Computed values

crystal; space group; case; experiment; method; remark; result
CsYSn2O6; I-42m, tetragonal; -; -; DFT (PBEsol); doubtful; hole mass (harmonic mean over directions) 2.018 m_e
Li2SrGeS4; I-42m; +1.6% biaxial strain in the (001) plane, other dimensions held; unstrained Li2SrGeS4 (I-42m): band gap 3.75 eV (powder, optical absorption edge); DFT-LDA; -; calculated band gap 1.91 eV
ordered Al0.6Ga0.4Sb0.6As0.4; R3m, rhombohedral; -; -; DFT (PBEsol); -; volume 26.5 Å³/atom
δ-niobium nitride; -; -; NbN (phase not stated): formation enthalpy -237.7 kJ/mol, or -1.232 eV/atom (298 K); r2SCAN meta-GGA; doubtful: it includes the strain energy of another functional's geometry; energy of formation -1.11 eV/atom
La2FeAlO6; P4/mmm; at 10 GPa; -; r2SCAN meta-GGA; doubtful; net moment 0.23 μB/atom
ordered Ba0.5Ca0.5H2; Pmn21, orthorhombic; -; -; SevenNet-l3i5 (machine-learned potential); -; "shear modulus (Hill average) 13.66 GPa; Young's modulus (Hill average) 35.66 GPa; Poisson's ratio (Hill average) 0.305; longitudinal speed of sound in a polycrystal 3.830 km/s; transverse speed of sound in a polycrystal 2.028 km/s; elastic Debye temperature 272.9 K"
A-type yttrium oxide; -; -; Y2O3 (Ia-3): density 5.01 g/cm³ (theoretical density); DFT (PBEsol); -; "lattice constant a 3.637 Å; lattice constant c 5.783 Å; density 5.660 g/cm³; mean distance to the nearest neighbour 2.257 Å; shortest distance from O to its first shell of neighbours 2.185 Å; longest distance from O to its first shell of neighbours 2.545 Å"
tantalum phosphide (TaP); P-6m2, hexagonal; ε_biax = +1.2% in the (0001) plane; -; r2SCAN meta-GGA; -; "density of states within about 0.2 eV of the Fermi level 0.150 states/eV per atom; energy relative to the unstrained cell 4.472 meV/atom; mean in-plane stress, positive in tension 3.857 GPa"
Hf3Mo3C2N4; P3m1, trigonal; -; -; optB86b-vdW; -; density of states within about 0.4 eV of the Fermi level 0.423 states/eV per atom
demicheleite-(Cl) (bismuth sulfochloride); -; +4.5% [001] uniaxial strain; unstrained BiSCl (Pnma): band gap 1.9 eV (powder); GLLB-SC; -; calculated smallest direct gap 3.336 eV
VCo2NiSi2; Pmn21; at 4 GPa; -; SevenNet-l3i5 (machine-learned potential); -; volume 11.4 Å³/atom
ordered In0.75Ga0.25N; Cm, monoclinic; -; -; DFT (PBEsol); doubtful: it includes the strain energy of another functional's geometry; energy of formation -0.13 eV/atom
VAl3O6; R3, rhombohedral; -; -; rSCAN; -; calculated band gap 0.85 eV
Fe3AsO7; R3m; spins ferromagnetic; -; HSEsol; -; net moment 1.36 μB/atom
Sr2MnBiO6; Fm-3m; -; -; r2SCAN meta-GGA; -; "density of states within about 0.2 eV of the Fermi level 0.121 states/eV per atom; spin polarisation near the Fermi level -11.16 %; largest spin moment on one atom 3.003 μB"
ordered PbHf0.5Ti0.5O3; P4mm, tetragonal; ε_biax = +1% in the (001) plane; -; PET-OMat-S (machine-learned potential); -; volume 14.0 Å³/atom
Ag3In; P-3m1; +2.4% biaxial strain in the (0001) plane; -; PET-OMat-S (machine-learned potential); without LO-TO splitting; top optical phonon 155 cm-1
Co3Cu3Sn2; R-3m; -; -; DFT (PBEsol); doubtful: it includes the strain energy of another functional's geometry; energy of formation 0.10 eV/atom
PdPtSi2; Pmc21, orthorhombic; -; -; PET-OMat-S (machine-learned potential); -; "shear modulus (Hill average) 61.23 GPa; Young's modulus (Hill average) 162.8 GPa; Poisson's ratio (Hill average) 0.329; longitudinal speed of sound in a polycrystal 4.962 km/s; transverse speed of sound in a polycrystal 2.504 km/s; elastic Debye temperature 337.4 K"
ordered Mg0.5Zn0.5Al2O4; F-43m, cubic; external pressure of 20 GPa; -; DFT (PBE); -; volume 8.9 Å³/atom
LaRu2Ge2; I4/mmm; -1% biaxial strain in the (110) plane; -; DFT (PBE); -; volume 19.0 Å³/atom
bismuth tantalate (BiTaO4); C2/c, monoclinic; -; -; DFT (PBEsol); -; energy relative to the Cmmm structure -139.9 meV/atom
Cr3GaO; Pm-3m, cubic; external pressure of 15 GPa; -; DFT (PBE); -; density of states within about 0.2 eV of the Fermi level 0.899 states/eV per atom
Zn3CSe; R32; -; -; mBJ; -; calculated smallest direct gap 1.959 eV